{"formula": "CuInF6", "sg": "C2/m", "xc": "r2SCAN+rVV10 shifted to the HSE06 gap", "refractive index extrapolated to infinite wavelength": 1.67, "electronic contribution to the dielectric constant": 2.78, "n at 589 nm": 1.71, "birefringence in the long-wavelength limit": 0.105, "birefringence (λ = 589 nm)": 0.117, "Abbe's number": 19}
{"formula": "TaHgI6", "sg": "C2/m, No. 12", "xc": "r2SCAN+rVV10 shifted to the HSE06 gap", "refractive index extrapolated to infinite wavelength": 3.28, "electronic contribution to the dielectric constant": 10.7, "birefringence in the long-wavelength limit": 1.868, "birefringence (λ = 589 nm)": 2.885, "optical absorption edge at 1 μm⁻¹ (direct transitions only) [eV]": 1.25, "calculated absorption onset relative to the band gap [eV]": 0.05}
{"formula": "SrGdCuTe2Se", "sg": "Cmcm", "xc": "r2SCAN+rVV10 shifted to the HSE06 gap", "refractive index extrapolated to infinite wavelength": 2.85, "electronic contribution to the dielectric constant": 8.11, "n at 589 nm": 3.22, "birefringence in the long-wavelength limit": 0.058, "birefringence (λ = 589 nm)": 0.215, "optical absorption edge at 1 μm⁻¹ (direct transitions only) [eV]": 1.70}
{"formula": "Li5S2Cl", "sg": "P21/c, No. 14", "xc": "r2SCAN shifted to the HSE06 gap", "refractive index extrapolated to infinite wavelength": 1.85, "electronic contribution to the dielectric constant": 3.43, "n at 589 nm": 1.89, "birefringence in the long-wavelength limit": 0.010, "birefringence (λ = 589 nm)": 0.012, "Abbe's number": 29}
{"formula": "MgZn3O4", "sg": "Pmn21", "xc": "r2SCAN shifted to the HSE06 gap", "refractive index extrapolated to infinite wavelength": 1.84, "electronic contribution to the dielectric constant": 3.40, "n at 589 nm": 1.90, "birefringence in the long-wavelength limit": 0.010, "birefringence (λ = 589 nm)": 0.011, "Abbe's number": 19}
{"formula": "Ag3YP2S8", "sg": "C2/c, No. 15", "xc": "r2SCAN shifted to the HSE06 gap", "refractive index extrapolated to infinite wavelength": 2.38, "electronic contribution to the dielectric constant": 5.68, "n at 589 nm": 2.50, "birefringence in the long-wavelength limit": 0.064, "birefringence (λ = 589 nm)": 0.086, "Abbe's number": 15}
{"formula": "Au2S", "sg": "Pn-3m", "xc": "r2SCAN shifted to the HSE06 gap", "refractive index extrapolated to infinite wavelength": 2.61, "electronic contribution to the dielectric constant": 6.84, "n at 589 nm": 2.81, "Abbe's number": 9.7, "optical absorption edge at 1 μm⁻¹ (direct transitions only) [eV]": 2.89, "calculated absorption onset relative to the band gap [eV]": 0.00}
{"formula": "NiGaCr4S8", "sg": "F-43m", "xc": "r2SCAN shifted to the HSE06 gap", "refractive index extrapolated to infinite wavelength": 3.14, "electronic contribution to the dielectric constant": 9.86, "n at 589 nm": 4.11, "optical absorption edge at 1 μm⁻¹ (direct transitions only) [eV]": 1.58, "calculated absorption onset relative to the band gap [eV]": 0.16, "optical absorption edge at 10 μm⁻¹ (direct transitions only) [eV]": 1.96}
{"formula": "C8H2Br4S2", "sg": "C2/c", "xc": "r2SCAN+rVV10 shifted to the HSE06 gap", "refractive index extrapolated to infinite wavelength": 2.01, "electronic contribution to the dielectric constant": 4.05, "n at 589 nm": 2.11, "birefringence in the long-wavelength limit": 0.486, "birefringence (λ = 589 nm)": 0.597, "Abbe's number": 13}
{"formula": "AcSBr", "sg": "P21/c", "xc": "r2SCAN+rVV10 shifted to the HSE06 gap", "refractive index extrapolated to infinite wavelength": 2.11, "electronic contribution to the dielectric constant": 4.46, "n at 589 nm": 2.18, "birefringence in the long-wavelength limit": 0.067, "birefringence (λ = 589 nm)": 0.081, "Abbe's number": 23}
{"formula": "U3Tl2SbO12", "sg": "C2/m, No. 12", "xc": "r2SCAN+U shifted to the HSE06 gap", "refractive index extrapolated to infinite wavelength": 2.00, "electronic contribution to the dielectric constant": 4.01, "n at 589 nm": 2.06, "birefringence in the long-wavelength limit": 0.023, "birefringence (λ = 589 nm)": 0.026, "Abbe's number": 23}
{"formula": "Tl3Br2Cl", "sg": "Immm, No. 71", "xc": "r2SCAN+rVV10 shifted to the HSE06 gap", "refractive index extrapolated to infinite wavelength": 2.17, "electronic contribution to the dielectric constant": 4.71, "n at 589 nm": 2.29, "birefringence in the long-wavelength limit": 0.003, "birefringence (λ = 589 nm)": 0.005, "Abbe's number": 11}
{"formula": "C14H15Cl2HgN3", "sg": "P-1, No. 2", "xc": "r2SCAN+rVV10 shifted to the HSE06 gap", "refractive index extrapolated to infinite wavelength": 2.02, "electronic contribution to the dielectric constant": 4.09, "n at 589 nm": 2.37, "birefringence in the long-wavelength limit": 0.854, "birefringence (λ = 589 nm)": 1.575, "optical absorption edge at 1 μm⁻¹ (direct transitions only) [eV]": 2.52}
{"formula": "CuC32N8Cl16", "sg": "C2/m, No. 12", "xc": "r2SCAN+rVV10 shifted to the HSE06 gap", "refractive index extrapolated to infinite wavelength": 2.50, "electronic contribution to the dielectric constant": 6.25, "n at 589 nm": 1.76, "birefringence in the long-wavelength limit": 1.216, "birefringence (λ = 589 nm)": 0.221, "optical absorption edge at 1 μm⁻¹ (direct transitions only) [eV]": 1.34}
{"formula": "C34H28N6O2", "sg": "P-1", "xc": "r2SCAN+rVV10 shifted to the HSE06 gap", "refractive index extrapolated to infinite wavelength": 1.84, "electronic contribution to the dielectric constant": 3.40, "n at 589 nm": 1.91, "birefringence in the long-wavelength limit": 0.440, "birefringence (λ = 589 nm)": 0.513, "Abbe's number": 16}
{"formula": "ilmenite-type ZnSiO3", "sg": "R-3", "experiment": "ZnSiO3 (amorphous): refractive index 1.65 (at 589 nm)", "xc": "r2SCAN shifted to the HSE06 gap", "refractive index extrapolated to infinite wavelength": 1.82, "electronic contribution to the dielectric constant": 3.29, "n at 589 nm": 1.83, "birefringence in the long-wavelength limit": 0.020, "birefringence (λ = 589 nm)": 0.022, "Abbe's number": 71}
{"formula": "Tl2UZrO6", "sg": "Fm-3m", "xc": "r2SCAN shifted to the HSE06 gap", "refractive index extrapolated to infinite wavelength": 2.41, "electronic contribution to the dielectric constant": 5.79, "n at 589 nm": 2.58, "optical absorption edge at 1 μm⁻¹ (direct transitions only) [eV]": 2.29, "calculated absorption onset relative to the band gap [eV]": 0.22, "optical absorption edge at 10 μm⁻¹ (direct transitions only) [eV]": 2.84}
{"formula": "Fe2AgBr8", "sg": "C2/m, No. 12", "xc": "r2SCAN+U+rVV10 shifted to the HSE06 gap", "refractive index extrapolated to infinite wavelength": 2.55, "electronic contribution to the dielectric constant": 6.53, "n at 589 nm": 1.86, "birefringence in the long-wavelength limit": 0.614, "birefringence (λ = 589 nm)": 0.366, "optical absorption edge at 1 μm⁻¹ (direct transitions only) [eV]": 0.90}
{"formula": "CaCr2O9P2", "sg": "Pnma, No. 62", "xc": "r2SCAN+U shifted to the HSE06 gap", "refractive index extrapolated to infinite wavelength": 1.78, "electronic contribution to the dielectric constant": 3.17, "n at 589 nm": 1.81, "birefringence in the long-wavelength limit": 0.050, "birefringence (λ = 589 nm)": 0.053, "Abbe's number": 39}
{"formula": "RbTlB2H8", "sg": "R-3m, No. 166", "xc": "r2SCAN shifted to the HSE06 gap with spin–orbit coupling", "refractive index extrapolated to infinite wavelength": 1.70, "electronic contribution to the dielectric constant": 2.90, "n at 589 nm": 1.74, "birefringence in the long-wavelength limit": 0.010, "birefringence (λ = 589 nm)": 0.011, "Abbe's number": 29}
{"formula": "MgAc2N2Br2", "sg": "I4/mmm, No. 139", "xc": "r2SCAN+rVV10 shifted to the HSE06 gap", "refractive index extrapolated to infinite wavelength": 2.31, "electronic contribution to the dielectric constant": 5.33, "n at 589 nm": 2.41, "birefringence in the long-wavelength limit": 0.106, "birefringence (λ = 589 nm)": 0.120, "optical absorption edge at 1 μm⁻¹ (direct transitions only) [eV]": 3.10}
{"formula": "ZnCaOS", "sg": "P63mc, No. 186", "xc": "r2SCAN shifted to the HSE06 gap", "refractive index extrapolated to infinite wavelength": 2.08, "electronic contribution to the dielectric constant": 4.35, "n at 589 nm": 2.15, "birefringence in the long-wavelength limit": 0.099, "birefringence (λ = 589 nm)": 0.113, "Abbe's number": 24}
{"formula": "TlInS2-III", "sg": "P63/mmc", "experiment": "TlInS2 (C2/c): refractive index 2.58 (at 1100 nm, in the basal plane, 300 K, reflection and transmission), electronic permittivity 6.55 (in the basal plane, 300 K, Wemple-DiDomenico fit to the visible and near-infrared index)", "xc": "r2SCAN shifted to the HSE06 gap", "refractive index extrapolated to infinite wavelength": 2.93, "electronic contribution to the dielectric constant": 8.59, "n at 589 nm": 3.38, "birefringence in the long-wavelength limit": 0.286, "birefringence (λ = 589 nm)": 0.557, "optical absorption edge at 1 μm⁻¹ (direct transitions only) [eV]": 2.03}
{"formula": "NaBe2GaF8", "sg": "C2/m", "xc": "r2SCAN shifted to the HSE06 gap", "refractive index extrapolated to infinite wavelength": 1.36, "electronic contribution to the dielectric constant": 1.85, "n at 589 nm": 1.36, "birefringence in the long-wavelength limit": 0.007, "birefringence (λ = 589 nm)": 0.007, "Abbe's number": 120}
{"formula": "YLiRb2Sb2", "sg": "Ibam, No. 72", "xc": "r2SCAN+rVV10 shifted to the HSE06 gap", "refractive index extrapolated to infinite wavelength": 2.54, "electronic contribution to the dielectric constant": 6.46, "n at 589 nm": 3.26, "birefringence in the long-wavelength limit": 0.200, "birefringence (λ = 589 nm)": 0.878, "optical absorption edge at 1 μm⁻¹ (direct transitions only) [eV]": 2.12}
{"formula": "SnYCsI6", "sg": "P312, No. 149", "xc": "r2SCAN+rVV10 shifted to the HSE06 gap", "refractive index extrapolated to infinite wavelength": 2.06, "electronic contribution to the dielectric constant": 4.24, "n at 589 nm": 2.19, "birefringence in the long-wavelength limit": 0.060, "birefringence (λ = 589 nm)": 0.098, "Abbe's number": 10}
{"formula": "HfCe3Tl3S8", "sg": "R-3m, No. 166", "xc": "r2SCAN+rVV10 shifted to the HSE06 gap", "refractive index extrapolated to infinite wavelength": 2.37, "electronic contribution to the dielectric constant": 5.64, "n at 589 nm": 2.52, "birefringence in the long-wavelength limit": 0.008, "birefringence (λ = 589 nm)": 0.049, "optical absorption edge at 1 μm⁻¹ (direct transitions only) [eV]": 2.10}
{"formula": "IrSbSe4", "sg": "C2/m, No. 12", "xc": "r2SCAN+rVV10 shifted to the HSE06 gap", "refractive index extrapolated to infinite wavelength": 3.69, "electronic contribution to the dielectric constant": 13.7, "n at 589 nm": 4.27, "birefringence in the long-wavelength limit": 0.497, "birefringence (λ = 589 nm)": 1.715, "optical absorption edge at 1 μm⁻¹ (direct transitions only) [eV]": 1.15}
{"formula": "Na3PSe3S", "sg": "R3c, No. 161", "xc": "r2SCAN shifted to the HSE06 gap", "refractive index extrapolated to infinite wavelength": 2.17, "electronic contribution to the dielectric constant": 4.72, "n at 589 nm": 2.28, "birefringence in the long-wavelength limit": 0.053, "birefringence (λ = 589 nm)": 0.070, "optical absorption edge at 1 μm⁻¹ (direct transitions only) [eV]": 3.44}
{"formula": "C10H6Cl4GaNSe2", "sg": "P-1, No. 2", "xc": "r2SCAN+rVV10 shifted to the HSE06 gap", "refractive index extrapolated to infinite wavelength": 2.12, "electronic contribution to the dielectric constant": 4.50, "n at 589 nm": 2.49, "birefringence in the long-wavelength limit": 0.783, "birefringence (λ = 589 nm)": 1.438, "optical absorption edge at 1 μm⁻¹ (direct transitions only) [eV]": 1.84}
{"formula": "Cu3NbTeSe3", "sg": "R3m", "xc": "r2SCAN shifted to the HSE06 gap", "refractive index extrapolated to infinite wavelength": 2.79, "electronic contribution to the dielectric constant": 7.80, "n at 589 nm": 3.17, "birefringence in the long-wavelength limit": 0.070, "birefringence (λ = 589 nm)": 0.113, "optical absorption edge at 1 μm⁻¹ (direct transitions only) [eV]": 2.58}
{"formula": "Mn2Cl3F", "sg": "C2/m, No. 12", "xc": "r2SCAN+U+rVV10 shifted to the HSE06 gap", "refractive index extrapolated to infinite wavelength": 1.71, "electronic contribution to the dielectric constant": 2.91, "n at 589 nm": 1.73, "birefringence in the long-wavelength limit": 0.030, "birefringence (λ = 589 nm)": 0.033, "Abbe's number": 43}